Computed values

Crystal & Space group & Case & Method & Remark & Result & measured \\
\hline
WTi₂C₂Si & P6̄m2 & - & PET-MAD-S 1.6 (machine-learned potential) & - & C44 157.6 GPa; polycrystalline Poisson's ratio ν (Hill average) 0.269; longitudinal sound velocity v_l (polycrystalline) 6.712 km s⁻¹; S-wave velocity of the polycrystalline material 3.771 km s⁻¹; θ_D from the mean sound velocity 547.1 K & - \\
GeSb₂S₂Te₂ & R3m & - & r2SCAN0 & - & theoretical energy band gap 0.4 eV & - \\
Ca2MgAsClI2 & Pm & - & BEEF-vdW & - & electron band mass 0.37 m0 & - \\
FeCu4S4 & I-42m & +1% uniaxial strain along [001] & HISS & - & net spin moment 0.4 μ_B/atom & - \\
indium scandium aluminum nitride InSc₂Al₂N₅ & Imm2 & - & HSE06 & - & formation energy per atom -1.2 eV/atom & - \\
Al₃N₂As & P3m1 & - & MACE-MPA-0 (machine-learned potential) & - & cell volume per atom 14 Å3/atom & - \\
RhCuAl₂ intermetallic & P6₃mc & - & HSE06 & - & density of states within about 0.2 eV of the Fermi energy 0.330 states/eV per atom & - \\
Zr2S3Te & P3m1 & on the lattice of Pt2S3Te & r2SCAN+D3(BJ) & - & lowest optical-branch frequency at the BZ center (negative for an imaginary mode) 69.59 cm-1 & - \\
molybdenum tin phosphide Mo₂SnP & Pmn2₁ & - & PET-MAD-S 1.6 (machine-learned potential) & - & lowest optical-branch frequency at the BZ center (negative for an imaginary mode) 25.60 cm-1 & - \\
indium telluride InTe & R3m & - & PET-OMAD-S+D3(BJ) (machine-learned potential) & - & cell volume per atom 33 Å3/atom & InTe (Fm-3m): volume = 29.22 Å³/atom (diffraction) \\
cesium gallium selenide CsGaSe₂ & C2 & - & PBEsol & - & theoretical smallest direct gap 2.463 eV & - \\
hafnium titanium oxide HfTi₂O₆ & Cm & - & PBEsol & doubtful & electron band mass 1.70 m0 & - \\
lanthanum titanium nitride LaTiN₂ & P4/mmm & constrained to the LaMoN₂ lattice & r2SCAN & - & density of states within about 0.2 eV of the Fermi energy 0.369 states/eV per atom; ⟨v_F⟩ 3.338 10⁵ m/s; direction-averaged Drude plasma frequency 3.105 eV; intraband plasma frequency ω_p (E ∥ ab) 2.122 eV; ħω_p,c 4.463 eV; direction-averaged resistivity scaling figure of merit (ρ_0λ) 22.15 10⁻¹⁶ Ω m² & - \\
TaTi3C2N2 & P-6m2 & - & SCAN & - & theoretical energy band gap 0.0 eV & - \\
zirconium tin platinum sulfide ZrSnPtS₆ & P3m1 & - & rVV10 & - & cell volume per atom 22 Å3/atom & - \\
ordered InP₀.₂₅Sb₀.₇₅ & Amm2 & constrained to the Ga₄PSb₃ lattice & HSE06 & doubtful: the cells may differ in a second way, such as a distortion that only some of them made, so their differences needn't come from the stated change & theoretical smallest direct gap 0.686 eV & - \\
scandium vanadium aluminum nitride Sc₂VAlN & P4/mmm & - & PBEsol & - & ħω_p,c 3.244 eV; direction-averaged resistivity scaling figure of merit (ρ_0λ) 17.36 10⁻¹⁶ Ω m²; ρλ perpendicular to the c-axis 19.45 10⁻¹⁶ Ω m²; ρ × λ parallel to the c axis 14.30 10⁻¹⁶ Ω m²; polycrystalline Poisson's ratio ν (Hill average) 0.222; longitudinal sound velocity v_l (polycrystalline) 8.029 km s⁻¹ & - \\
Ti₂WNi intermetallic & Fm3̄m & - & PBEsol & - & density of states within about 0.2 eV of the Fermi energy 0.487 states/eV per atom; ⟨v_F⟩ 3.111 10⁵ m/s; G_H 83.94 GPa; Young's modulus (Voigt–Reuss–Hill average) 219.5 GPa; C11 303.9 GPa; C12 133.5 GPa & - \\
CdPtH6 & R-3 & - & WC & - & formation energy per atom 0.0 eV/atom & - \\
Cu₂CaSiO₄ & I4̄2m & - & PBEsol & - & cell volume per atom 12 Å3/atom & - \\
strontium palladium antimonide SrPdSb & P6₃/mmc & - & HSE06 & - & bulk modulus B_0 59 GPa & - \\
InCd₂PN₄ & Pmn2₁ & constrained to the Mg₂InPN₄ lattice & r2SCAN+D4 & without LO-TO splitting & top zone-centre optical mode 1049 cm-1 & - \\
tantalum titanium carbide TaTi₃C₄ & Pm3̄m & - & MACE-MPA-0 (machine-learned potential) & - & formation energy per atom -0.9 eV/atom & - \\
smithsonite (ZnCO₃) & R3̄c & - & HSE06 & - & theoretical energy band gap 5.8 eV & - \\